[revTPSS] Tl3AsS4 fangite: formation energy = -0.29 eV per atom
[rev-vdW-DF2] D024 ZrPd3 [P63/mmc, #194]: formation energy = -0.86 eV per atom; vs experimental value: formation enthalpy = -338 kJ/mol